formula & space group & method & remark & result & measured \\
\hline
rhombohedral HgZn$_{2}$In$_{2}$O$_{6}$ & R3m, no. 160 & DFT-PBEsol & - & formation energy from the elements -1.24 eV/atom & - \\
orthorhombic Ca$_{6}$SiGeO$_{2}$ & Imm2, no. 44 & DFT-HSE06 & - & theoretical energy gap 0.60 eV & Ca6SiGeO2 (alloy, Pnma): band gap 0.84 eV (diffuse reflectance) \\
V6Mo3ZnSn2 & Immm & DFT-r2SCAN & doubtful; without LO-TO splitting & highest optical phonon frequency at Γ 277 cm^-1 & - \\
trigonal Hg$_{2}$Zn$_{4}$S$_{3}$Se$_{3}$ & P3m1, no. 156 & DFT-PBEsol & - & frequency of the lowest Γ-point optical mode (negative values denote imaginary frequencies) 21.62 cm^-1 & - \\